Calculated properties

With HSE06, we obtain for tetragonal intermetallic Ba₅Sr₄Mg(110) surface in P4/mmm, No. 123 (12.3 Å thick) a WF of 2.42 eV.
With WC, we obtain for trigonal intermetallic La₃Pd₆Zn₂Al(101̄0) surface in P3̄m1, No. 164 (14.7 Å thick) a WF of 3.61 eV.
Calculations on monoclinic Pt₃Ge₂Si₂(001) surface in C2/m, No. 12 (5.0 Å thick) with r2SCAN yield a WF of 4.81 eV.
Calculations on the (110) surface of Sr2MgAg in P4/mmm (11.1 Å film) with mBEEF yield a WF of 2.64 eV.
In experiments on IrSi (Pnma), the work function is 5.08 eV (photoemission in UHV). With HSE06, we obtain for the (100) surface of IrSi in P21/c (16.8 Å film) a WF of 5.10 eV.
With r2SCAN, we obtain for a (100) slab of intermetallic Pd₄Au₄Ag (around 8 Å in thickness, indices relative to the ordered structure's axes, outermost Au exchanged for Ni) a WF of 4.46 eV.
With HSE12s, we obtain for the (010) surface plane of monoclinic gold silver germanide (Au₆Ag₅Ge) in C2/m, No. 12 (8.6 Å thick) a WF of 4.29 eV.
Calculations on the (010) surface plane of monoclinic barium lanthanum antimonide (BaLa₅Sb₆) in C2/m, No. 12 (20.8 Å thick) with PBEsol (remark: doubtful: the cells may differ in a second way, such as a distortion that only some of them made, so their differences needn't come from the stated change) yield a WF of 3.60 eV.
Calculations on tetragonal intermetallic Zr₅Ru₄Cu(110) surface in P4/mmm, No. 123 (4.6 Å thick) with HSE06 yield a WF of 3.86 eV.
Calculations on a (110) film of TiTaMn (about 11 Å thick, with Hf for the outermost Mn) with OFR2 yield a WF of 4.17 eV.
With HSE12, we obtain for hexagonal intermetallic Mg₄IrPdIn₂(112̄0) surface in P6̄m2, No. 187 (11.5 Å thick) a WF of 4.22 eV.
Calculations on the (110) surface of pyrite-type GeN2 in Pa-3 (6.6 Å film) with TPSS yield a WF of 4.87 eV.